DFT results

With DFT-LDA, we obtain for Pd9Cd2In [P-3m1] (remark: doubtful: it includes the strain energy of another functional's geometry) an energy of mixing from Pd3In and Pd3Cd in the Pm-3m structure of 1.521 meV/atom.
With HSE, we obtain for RbTaF6 [Fm-3m] (+3% uniaxial deformation along [111], cell otherwise fixed) a computed smallest direct gap of 8.794 eV.
Calculations on Be5Ti [P6/mmm] with r²SCAN yield a formation energy of -0.22 eV/atom.
With r²SCAN, we obtain for InBiS2 [C2/m] (external pressure of 4 GPa) (remark: doubtful) a volume of 24.3 Å³/atom.
With r²SCAN, we obtain for RbK3Na2P2 [P3m1] (in the RbK3Na2As2 lattice) a lowest optical phonon at the zone centre (negative if imaginary) of 57.84 cm⁻¹.
With GGA-PBEsol, we obtain for LiIrTe2 [P63/mmc] (remark: doubtful: the gap is so narrow that the bands may be inverted) an electron effective mass of 0.48 m_e.
With r2SCAN+D3(BJ)-ATM, we obtain for B2 VRu [Pm-3m] a volume of 13.2 Å³/atom. Experimentally, VRu (Pm-3m) has a volume of 13.37 Å³/atom (diffraction).
Calculations on TaW3 [Cmcm] with optB88-vdW yield a density of states within about 0.2 eV of the Fermi level of 0.382 states/eV per atom.
With r²SCAN, we obtain for Y2AgCu [P4/mmm] a volume of 22.4 Å³/atom.
With HSE, we obtain for MgSnF6 [Fm-3m] a density of 3.466 g/cm³, a mean distance to the nearest neighbour of 1.969 Å, a lattice constant a of 7.898 Å and a mean distance from the Sn site to its 6 nearest neighbours of 1.967 Å.
With rev-vdW-DF2, we obtain for Ir3Al5 [P2/m] a density of states within about 0.2 eV of the Fermi level of 0.307 states/eV per atom.
Calculations on Cd3SeTe2 [P63mc] with GGA-PBEsol yield a formation energy of -0.43 eV/atom.